DFT results

| Formula | Symmetry | Case | expt. | Functional | Remark | Result |
|---|---|---|---|---|---|---|
| In2GeSiO7 | Cm | +6.75% shear strain between [001] and [010] | - | HSE06@PBE | - | theoretical direct band gap 4.257 eV |
| trigonal HfSiC2 | #156 | - | - | DFT-PBEsol | - | hole effective mass m_h* harmonically averaged over directions 0.794 m_0 |
| HfO2 (hafnium oxide) | - | two-dimensional crystal | - | DFT-PBEsol | - | average nearest-neighbor distance ⟨d_NN⟩ 2.086 Å; z_max − z_min of the atomic positions 1.919 Å; lattice parameter along the a axis 3.208 Å; mean bond length between the O site and its 3 nearest neighbours 2.086 Å |
| cubic intermetallic TaMnCoAl | #216 | - | - | DFT-PBE | - | Hill-averaged Poisson ratio 0.256; longitudinal sound speed in the polycrystalline material 6.104 km s⁻¹; transverse acoustic velocity v_T in polycrystalline form 3.498 km s⁻¹; Debye characteristic temperature from elastic data 490.0 K |
| rhombohedral TlBGaAl2As5 | #160 | - | - | DFT-r2SCAN | - | formation enthalpy -0.2 eV atom⁻¹ |
| tetragonal intermetallic Ti3W2Al11 | #99 | - | - | DFT-PBEsol | doubtful: the average over energy may be far from the value at the Fermi level itself, and can even change the other way | DOS near E_F (about ±0.4 eV) 0.413 states/eV per atom |
| Pb3SnSeTe3 | P4/mmm | - | - | DFT-PBEsol | - | elastic modulus C44 14.93 GPa; Hill-averaged Poisson ratio 0.255; longitudinal sound speed in the polycrystalline material 3.280 km s⁻¹; transverse acoustic velocity v_T in polycrystalline form 1.882 km s⁻¹; Debye characteristic temperature from elastic data 197.3 K |
| trigonal Li2PbMgP2O8 | #147 | - | - | GLLB-SC | - | theoretical band-gap energy 8.1 eV |
| rhombohedral scandium indium aluminum oxide ScInAl2O6 | #146 | - | - | DFT-PBEsol | - | volume per atom 10 Å3/atom |
| tetragonal intermetallic NaYBi6 | #123 | - | - | DFT-PBEsol | - | volume per atom 29 Å3/atom |
| monoclinic titanium iron telluride TiFeTe4 | #10 | - | - | r2SCAN+rVV10 | - | DOS near E_F (about ±0.4 eV) 0.628 states/eV per atom; highest spin magnetic moment among all atomic sites 2.740 μ_B |
| sinoite (disilicon dinitride oxide) | - | - | volume 11.70 Å³/atom (diffraction) | DFT-PBE | - | volume per atom 12 Å3/atom |